{"compound": "Mg3SeTe2", "space_group": "P3m1", "method": "DFT-PBEsol", "atomic volume [Å³ per atom]": 31}
{"compound": "monoclinic Na₂Bi₂S₃Te", "space_group": "Cm", "method": "PBEsol+D3", "calculated energy gap [eV]": 1.1}
{"compound": "tetragonal NdCo₉Ga₄", "space_group": "I4/mcm", "method": "DFT-PBE", "E_f [eV atom⁻¹]": -0.2}
{"compound": "orthorhombic ScGa₂AlN₄", "space_group": "Cmmm", "system": "on the lattice of ScIn2AlN4", "method": "DFT-PBE", "remark": "doubtful", "electronic DOS in a window of about ±0.2 eV centered on the Fermi energy [states/eV per atom]": 0.040}
{"compound": "tetragonal InGaY₂N₄", "space_group": "P4̄2m", "method": "SevenNet-l3i5+D3(BJ) (machine-learned potential)", "atomic volume [Å³ per atom]": 16}
{"compound": "hexagonal NbSeTe", "space_group": "P6̄m2", "system": "P-6m2 order with 5% unlike pairs", "method": "DFT (LDA)", "remark": "doubtful: it includes the strain energy of another functional's geometry", "relative energy taking the P6̄m2 atomic ordering with 30% unlike-species pairs as zero [meV/atom]": -0.291}
{"compound": "orthorhombic PbHg₂ZnTe₄", "space_group": "Pmm2", "method": "SevenNet-0 (machine-learned potential)", "remark": "without LO-TO splitting", "highest-frequency Γ mode without LO–TO splitting [cm^-1]": 156}
{"compound": "monoclinic InGa₅N₆", "space_group": "Cm", "system": "+1% uniaxial strain along [100]", "method": "PBE+D3(BJ)", "average electron effective mass [m₀]": 0.13}
{"compound": "PbTiO2S", "space_group": "P4/mmm", "method": "MS2", "remark": "doubtful", "average electron effective mass [m₀]": 0.61}
{"compound": "trigonal Pb₃CGe₂", "space_group": "P3m1", "method": "DFT (LDA)", "electronic DOS in a window of about ±0.2 eV centered on the Fermi energy [states/eV per atom]": 0.230}
{"compound": "Nb5N6", "space_group": "P63/mcm", "method": "DFT-PBEsol", "remark": "doubtful", "electronic DOS in a window of about ±0.4 eV centered on the Fermi energy [states/eV per atom]": 0.286}
{"compound": "zinc blende AlAs", "system": "-1% biaxial strain in the (001) plane", "method": "GFN1-xTB (tight binding)", "atomic volume [Å³ per atom]": 22, "measured": "unstrained AlAs (F-43m): volume = 22.67 Å³/atom (diffraction)"}
{"compound": "orthorhombic SiSn", "space_group": "Pmma", "method": "DFT-HSE06", "remark": "doubtful: the step to a band edge, which was taken from another method's bands, may not hold here", "calculated energy gap [eV]": 0.0}
{"compound": "Ti", "space_group": "Fm-3m", "method": "DFT-PBE", "vL (polycrystal) [km s⁻¹]": 5.885, "transverse wave speed cT in a polycrystalline solid [km s⁻¹]": 2.857, "θD from the mean sound velocity [K]": 369.2, "measured": "Ti (P63/mmc): longitudinal speed of sound = 6.16 km/s (polycrystal), transverse speed of sound = 3 km/s (mean value); Ti (hcp, P63/mmc): Debye temperature = 420 K (determined near 4 K)"}
{"compound": "hexagonal La₂Au₂SnAs", "space_group": "P6̄m2", "system": "-3% biaxial strain in the (0001) plane, other dimensions held", "method": "CHGNet 0.3.0 (machine-learned potential)", "strain energy Es [meV/atom]": 31.55, "average in-plane stress (σxx + σyy)/2 (tensile > 0) [GPa]": -7.140}
{"compound": "cubic V₄N", "space_group": "Pm3̄m", "method": "BLYP", "E_f [eV atom⁻¹]": -0.4}
{"compound": "orthorhombic YBi₂", "space_group": "Cmce", "system": "+3.6% shear strain between [001] and [100]", "method": "PET-MAD-S 1.6 (machine-learned potential)", "strain energy Es [meV/atom]": 2.012, "shear stress [GPa]": 0.586}
{"compound": "rhombohedral CdZn₄S₅", "space_group": "R3m", "method": "MACE-MPA-0 (machine-learned potential)", "E_f [eV atom⁻¹]": -0.8}
{"compound": "TaNb7C8", "space_group": "P2/m", "system": "+1% biaxial strain in the (001) plane", "method": "DFT-PBEsol", "unit cell dimension a [angstrom]": 5.505, "cell length b [angstrom]": 3.174, "unit-cell parameter c [angstrom]": 10.36, "mass density [g/cm³]": 8.641, "average distance from each atom to its closest neighbor [angstrom]": 2.229, "d_min(Nb–first shell) [angstrom]": 2.231}
{"compound": "rhombohedral MgGeN₂", "space_group": "R3̄m", "system": "-2% biaxial strain in the (0001) plane", "method": "DFT-PBEsol", "strain energy Es [meV/atom]": 13.83, "average in-plane stress (σxx + σyy)/2 (tensile > 0) [GPa]": -12.20}
{"compound": "Zr5CN4", "space_group": "C2/m", "system": "+1% biaxial strain in the (100) plane", "method": "DFT-r2SCAN", "largest C–ligand distance in the first coordination shell [angstrom]": 2.307, "(100) out-of-plane strain [%]": -0.624}
{"compound": "rhombohedral NaMo₆Se₈", "space_group": "R3̄", "system": "at 2 GPa", "method": "BLYP", "calculated energy gap [eV]": 0.0}
{"compound": "W₂MoS₆", "system": "free-standing 2D crystal, +4.8% uniaxial strain along a shortest lattice vector", "method": "DFT-r2SCAN", "electron affinity (EA) [eV]": 4.3}
{"compound": "cubic NaBaTiBiO₆", "space_group": "F4̄3m", "method": "DFT-PBEsol", "calculated lowest direct band-gap energy E_dir [eV]": 0.666}